| Crystal | Symmetry | System | Method | Remark | Result | experiment |
|---|---|---|---|---|---|---|
| In4BP4Bi | Imm2 | - | HSE06 hybrid DFT | - | D(E) averaged from about 0.2 eV below to about 0.2 eV above EF 0.097 states/eV per atom | - |
| HfV5 intermetallic | P-3m1 | on the lattice of NbV5 | r2SCAN meta-GGA | - | mean nearest-neighbor separation 2.506 Å; average distance from the Hf site to its 8 nearest neighbors 2.682 Å | - |
| ZnLi2SiS4 | Pmn21 | - | SevenNet-l3i5 (machine-learned potential) | - | heat of formation -1.02 eV atom⁻¹ | - |
| Ag4SnSb (silver tin antimonide) | P4/mmm | - | r2SCAN meta-GGA | - | D(E) averaged from about 0.2 eV below to about 0.2 eV above EF 0.347 states/eV per atom | - |
| zirconium monotelluride | P-6m2 | - | r2SCAN meta-GGA | - | atomic volume 24.3 Å³/atom | volume = 23.63 Å³/atom (diffraction) |
| K2RbNbO4 (potassium rubidium niobium oxide) | I-4 | - | MACE-MPA-0 (machine-learned potential) | - | atomic volume 23.3 Å³/atom | - |
| NbNi8 intermetallic | I4/mmm | - | r2SCAN meta-GGA | - | lowest ω_opt(Γ) (< 0 if imaginary) 164.6 cm⁻¹ | - |
| magnesium metaniobate | P2_1/c | - | r2SCAN+D3(BJ) | doubtful: it includes the strain energy of another functional's geometry | heat of formation -2.92 eV atom⁻¹ | MgNb2O6 (Pbcn): formation enthalpy = -2576 kJ/mol (powder, DSC heat of reaction of MgO with Nb2O5) |
| copper germanium telluride | Imm2 | -0.75% uniaxial strain along [001] | HISS | - | calculated band gap 0.00 eV | - |
| ReFePt intermetallic | P3m1 | - | HSE06 hybrid DFT | not the ground state | D(E) averaged from about 0.2 eV below to about 0.2 eV above EF 0.491 states/eV per atom; DOS spin polarization near EF 3.39 %; largest atomic spin magnetic moment 3.299 Bohr magnetons | - |
| L12 TiIr3 | Pm-3m | -1% biaxial strain in the (111) plane | r2SCAN meta-GGA | - | D(E) averaged from about 0.2 eV below to about 0.2 eV above EF 0.632 states/eV per atom; mean Fermi speed 5.024 10⁵ m/s; energy difference ΔE with respect to the unstrained lattice 6.798 meV per atom; mean in-plane stress σ∥ (positive = tensile) -7.837 GPa | - |
| NiRhAl2 intermetallic | P3m1 | - | DFT (PBEsol) | doubtful | phonon resistivity ρph perpendicular to c at T = 300 K 12.63 μΩ-cm; electron-phonon coupling parameter 0.339 | - |
| TiMo2Ru intermetallic | Immm | - | PET-MAD-S 1.6 (machine-learned potential) | - | atomic volume 15.2 Å³/atom | - |
| 15R-zinc monosulfide | R3m | +2.4% uniaxial strain along [11-20] | DFT (PBEsol) | - | energy difference ΔE with respect to the unstrained lattice 3.138 meV per atom; uniaxial normal stress (compression negative) 2.171 GPa | - |
| SrAg2S2 (strontium silver sulfide) | I4/mmm | - | SevenNet-0 (machine-learned potential) | - | heat of formation -0.81 eV atom⁻¹ | - |
| D03 Fe3Ga | Fm-3m | at 6 GPa | HISS | doubtful: the result may have an error that comes from the set-up or the analysis; without LO-TO splitting | maximum zone-center phonon frequency (no LO-TO splitting) 221 cm⁻¹ | - |